When Li5VO2F4 (P31m) (no spin) is calculated with r2SCAN+U, the theoretical E_g^dir is 1.45 eV.
When SnAsI (P3m1) is calculated with HSE, the theoretical E_g^dir is 1.32 eV.
We ran HSE on CsK2PdF5 (P4/mbm, #127) and found that its theoretical E_g^dir is 4.72 eV, its mass per unit volume is 3.94 g/cm^3 and its E_compound − E_competing phases is 1 meV per atom.
Measurements on HgI2 (P42/nmc) find a band gap of 2.13 eV (300 K). When alpha-mercuric iodide (P42/nmc, #137) is calculated with HSE, the theoretical E_g^dir is 2.09 eV.
When Na3AlAs2 (Ibam) is calculated with HSE, the theoretical E_g^dir is 1.82 eV.
When Tl4Al3Ge3O12Cl (P-43n, #218) is calculated with r²SCAN, the theoretical E_g^dir is 4.01 eV.
We ran HSE06+D3 on Bi4GeTe6S (P-3m1) and found that its theoretical E_g^dir is 0.61 eV, its mass per unit volume is 7.89 g/cm^3 and its E_compound − E_competing phases is 16 meV per atom.
Experimentally, LiCl (rock salt, Fm-3m) has a band gap of 9.4 eV (mostly low-temperature values). We ran r²SCAN on LiCl (P63mc) and found that its theoretical E_g^dir is 6.69 eV.
When SrIrH7 (P212121) is calculated with HSE, the theoretical E_g^dir is 4.19 eV.
We ran r2SCAN+rVV10 on HgSnCl2 (P-3m1, #164) and found that its theoretical E_g^dir is 0.16 eV.
We ran HSE on LiZnP (lithium zinc phosphide) (F-43m, #216) and found that its theoretical E_g^dir is 2.65 eV.
We ran HSE06+D3 on Li6NBr3 (R-3, #148) and found that its theoretical E_g^dir is 3.87 eV, its mass per unit volume is 3.02 g/cm^3 and its E_compound − E_competing phases is 51 meV per atom.
We ran HSE on Lu(H2PO2)3 (R-3) and found that its theoretical E_g^dir is 7.50 eV.
We ran r2SCAN+rVV10 on PtGa2Se4 (I4/m, #87) and found that its theoretical E_g^dir is 2.19 eV.
We ran HSE on SnCl2F2 (tin dichloride difluoride) (Immm, #71) and found that its theoretical E_g^dir is 3.40 eV.
We ran HSE on Pb2OF2 (P42/nmc, #137) and found that its theoretical E_g^dir is 4.09 eV and its theoretical fundamental gap including spin–orbit effects is 3.71 eV.
When Zn(OH)F (Pnma) is calculated with r2SCAN+rVV10, the theoretical E_g^dir is 3.37 eV.
We ran r2SCAN+rVV10 on Tl2TeCl6 (Fm-3m, #225) and found that its theoretical E_g^dir is 2.84 eV.
When Sr3PbS4 (I4/mmm, #139) is calculated with HSE, the theoretical E_g^dir is 2.37 eV and the theoretical fundamental gap including spin–orbit effects is 1.61 eV.
Experiment gives SnS (Pnma) a density of 5.08 g/cm³ (288 to 298 K). Experiment gives SnS (orthorhombic, Pnma) a smallest direct gap of 1.3 eV (bulk). We ran HSE06+D3 on SnS (tin monosulfide) (Pmn21, #31) and found that its theoretical E_g^dir is 1.19 eV and its mass per unit volume is 5.07 g/cm^3.
In the lab, Ba0.5Sr0.5TiO3 (alloy, Pm-3m) shows a smallest direct gap of 3.96 eV (film, optical transmittance). When ordered Ba0.5Sr0.5TiO3 (R3m, #160) is calculated with r2SCAN+rVV10, the theoretical E_g^dir is 2.52 eV.
We ran HSE on K4Li3Be3(BF4)F12 (P-43n) and found that its theoretical E_g^dir is 9.12 eV.
Experimentally, KSb (P21/c) has a band gap of 0.9 eV. We ran HSE on KSb (P21/c) and found that its theoretical E_g^dir is 1.25 eV.
When Be10P2Se7 (P3m1, #156) is calculated with HSE, the theoretical E_g^dir is 3.08 eV.